Calculated properties

According to SCAN, B2 AuMg has a calculated electronic band gap of 0.00 eV. At the DFT (PBE) level, L10 NiPt (space group P4/mmm) shows an average DOS within approximately ±0.2 eV of the Fermi level of 1.460 states/eV per atom, an average electron speed at the Fermi level of 3.155 10⁵ m/s, a DOS spin polarization near EF of -60.20 % and a largest single-site spin moment (m_max) of 0.803 Bohr magnetons. When Ni0.5Pt0.5 (alloy, Fm-3m) is measured, the ordered moment is 0.28 μB (for Ni, magnetic diffuse neutron scattering). According to EAM (force field), TiCu (space group P4/nmm) ((001)-plane biaxial strain: -4.5%, cell clamped out of plane) has a ΔE vs. the undeformed cell of 45.93 meV/atom and a mean in-plane stress (negative in compression) of -12.21 GPa. According to DFT (PBEsol), rock-salt HfC (space group Fm-3m) (+2% uniaxial strain along [001]) has an average DOS within approximately ±0.2 eV of the Fermi level of 0.145 states/eV per atom, a ΔE vs. the undeformed cell of 7.361 meV/atom and a stress along the uniaxial loading direction (positive for tension) of 9.293 GPa.